Simulation summary

| Compound | Symmetry | System | Method | Remark | Result | experiment |
|---|---|---|---|---|---|---|
| corundum-type indium sulfide | - | - | HSEsol | - | calculated largest spacing between adjacent energy levels near the Fermi level 1.290 eV; calculated HOMO-LUMO gap 1.290 eV | In2S3 (beta, tetragonal, I41/amd): band gap 2.0 eV (single crystal, optical absorption) |
| InGaSb2 | Pmc21, orthorhombic | - | HSE06 hybrid DFT | - | calculated largest spacing between adjacent energy levels near the Fermi level 0.357 eV; calculated HOMO-LUMO gap 0.357 eV | Ga0.5In0.5Sb (alloy, F-43m): band gap 0.34 eV |
| W3MoS2Se6 | P-6m2, hexagonal | - | TPSSh | - | calculated largest spacing between adjacent energy levels near the Fermi level 1.311 eV; calculated HOMO-LUMO gap 1.311 eV | - |
| fergusonite gadolinium niobate | - | Zr atom occupying a Nb lattice site, on 1 of 4 sublattice sites | DD-r2SCANH | - | calculated largest spacing between adjacent energy levels near the Fermi level 4.521 eV; calculated HOMO-LUMO gap 0.801 eV; cell spin magnetic moment 27 μB; maximum spin magnetic moment on a single atom 6.951 μB | undoped GdNbO4 (monoclinic fergusonite, C2/c): band gap 4.93 eV (powder, UV-vis diffuse reflectance) |
| HCoO2 | R-3m, rhombohedral | neutral vacant H site, calculated in a cell of 64 atoms | B1WC | doubtful: the cell's symmetry or starting geometry may have kept it from a lower structure | calculated largest spacing between adjacent energy levels near the Fermi level 1.825 eV; calculated HOMO-LUMO gap 1.187 eV; maximum spin magnetic moment on a single atom 0.225 μB | - |
| Hf3Zr2SSe9 | P3m1, trigonal | - | optPBE-vdW | - | calculated largest spacing between adjacent energy levels near the Fermi level 0.408 eV; calculated HOMO-LUMO gap 0.408 eV | - |
| Bi2Ge3O9 | P63/m, hexagonal | - | r2SCAN0 | - | calculated largest spacing between adjacent energy levels near the Fermi level 5.720 eV; calculated HOMO-LUMO gap 5.720 eV | - |
| lithium hydroxide (LiOH) | P4/nmm, tetragonal | neutral O self-interstitial, calculated in a cell of 48 atoms | rVV10 | - | calculated largest spacing between adjacent energy levels near the Fermi level 3.498 eV; calculated HOMO-LUMO gap 3.498 eV | - |
| NaGaGeO4 | I-4 | - | HSE06 hybrid DFT | - | calculated largest spacing between adjacent energy levels near the Fermi level 5.227 eV; calculated HOMO-LUMO gap 5.227 eV | - |
| Ba2MgUO6 | Fm-3m | Sr substituting for Ba, 1 in 8 | HSEsol+SOC | - | calculated largest spacing between adjacent energy levels near the Fermi level 3.678 eV; calculated HOMO-LUMO gap 3.678 eV | - |
| chalcopyrite copper aluminum ditelluride | - | Ta atom occupying an Al lattice site, on 1 of 8 sublattice sites | GGA-PBEsol | doubtful | calculated largest spacing between adjacent energy levels near the Fermi level 0.365 eV | undoped CuAlTe2 (I-42d): band gap 2.06 eV |
| half-Heusler TiPtGe | F-43m | Mo substituting for Ge, 1 in 8 | optB88-vdW | - | calculated largest spacing between adjacent energy levels near the Fermi level 0.253 eV; calculated HOMO-LUMO gap 0.253 eV | - |